Simulation summary

r2SCAN gives Ba3In2P4 (C2/c) a lattice constant a of 14.06 Å, a lattice constant b of 10.91 Å, a lattice constant c of 7.124 Å, a density of 4.652 g/cm³, a mean distance to the nearest neighbour of 2.784 Å and a β of the conventional cell of 90.33 °.
HSE06 predicts that CaBi2O6 (P-31m) has a lattice constant a of 5.513 Å, a lattice constant c of 5.045 Å, a density of 6.928 g/cm³, a mean distance to the nearest neighbour of 2.134 Å, a shortest distance from Bi to its first shell of neighbours of 2.097 Å and a longest distance from Bi to its first shell of neighbours of 2.097 Å.
r2SCAN gives BaSrRh₂O₆ (P3m1, trigonal) (+3.6% biaxial strain parallel to (0001)) a lattice constant a of 5.875 Å, a lattice constant c of 5.009 Å, a density of 5.840 g/cm³, a mean distance to the nearest neighbour of 2.133 Å, a shortest distance from Rh to its first shell of neighbours of 2.002 Å and a longest distance from Rh to its first shell of neighbours of 2.028 Å.
r2SCAN gives PbTi₃O₇ (P2₁/m, monoclinic) (under uniaxial strain of -3% in the [100] direction) a lattice constant a of 6.412 Å, a lattice constant b of 3.848 Å, a lattice constant c of 10.83 Å, a density of 5.803 g/cm³, a mean distance to the nearest neighbour of 1.914 Å and a shortest distance from O to its first shell of neighbours of 1.755 Å. In experiments on unstrained PbTi3O7 (monoclinic, P21/m), the density is 5790 kg/m³.
r2SCAN gives Ba₅Ga₅Sn (P-6m2, hexagonal) (+1.2% biaxial strain parallel to (0001)) a lattice constant a of 6.069 Å, a lattice constant c of 10.91 Å, a density of 5.506 g/cm³, a mean distance to the nearest neighbour of 3.138 Å, a shortest distance from Ba to its first shell of neighbours of 3.504 Å and a longest distance from Ba to its first shell of neighbours of 4.472 Å. As measured, unstrained Ba5Ga5Sn (P-6m2) has a = 5.995, c = 10.86 Å (diffraction).
HSE06+D3 gives COS (R3m, rhombohedral) (at a pressure of 3 GPa) a lattice constant a of 5.687 Å, a lattice constant c of 5.603 Å, a density of 1.907 g/cm³, a mean distance to the nearest neighbour of 1.288 Å, a shortest distance from O to its first shell of neighbours of 1.161 Å and a longest distance from O to its first shell of neighbours of 1.161 Å. As measured, COS (F0_2, R3m) at ambient pressure has a = 6.21, c = 5.87 Å (below 135 K).
r2SCAN gives Sr₃Sb₂O₈ (R-3m, rhombohedral) (+2% biaxial strain parallel to (0001)) a lattice constant a of 6.053 Å, a lattice constant c of 20.03 Å, a density of 4.974 g/cm³, a mean distance to the nearest neighbour of 2.009 Å, a shortest distance from Sb to its first shell of neighbours of 1.864 Å and a longest distance from Sb to its first shell of neighbours of 1.889 Å.
r2SCAN predicts that Co2TaSi2 (I4/mmm) has a lattice constant a of 3.591 Å, a lattice constant c of 9.665 Å, a density of 9.461 g/cm³, a mean distance to the nearest neighbour of 2.317 Å, a shortest distance from Ta to its first shell of neighbours of 2.786 Å and a longest distance from Ta to its first shell of neighbours of 3.010 Å.
r2SCAN predicts that Ti2S3 (R-3) (-1.5% uniaxial strain along [11-20]) has a lattice constant a of 5.934 Å, a lattice constant c of 17.41 Å, a density of 3.634 g/cm³, a mean distance to the nearest neighbour of 2.441 Å, a shortest distance from S to its first shell of neighbours of 2.434 Å and a longest distance from S to its first shell of neighbours of 2.464 Å. When unstrained Ti2S3 (phase not stated) is measured, the density is 3.584 g/cm³.
r2SCAN predicts that Sc₆Zn₅Al (Cmmm, orthorhombic) has a lattice constant a of 4.718 Å, a lattice constant b of 14.18 Å, a lattice constant c of 6.701 Å, a density of 4.620 g/cm³ and a mean distance to the nearest neighbour of 2.876 Å.
HSE06 predicts that As₂SO₅ (Cm, monoclinic) (at a pressure of 5 GPa) has a lattice constant a of 6.659 Å, a lattice constant b of 5.379 Å, a lattice constant c of 6.152 Å, a density of 4.218 g/cm³, a mean distance to the nearest neighbour of 1.638 Å and a mean distance from the As site to its first shell of neighbours of 2.240 Å.
r2SCAN gives Hf3NbCN2 (Imm2) (-0.5% uniaxial strain along [001]) a lattice constant a of 4.440 Å, a lattice constant b of 4.558 Å, a lattice constant c of 9.058 Å, a density of 12.11 g/cm³, a mean distance to the nearest neighbour of 2.197 Å and a shortest distance from C to its first shell of neighbours of 2.224 Å.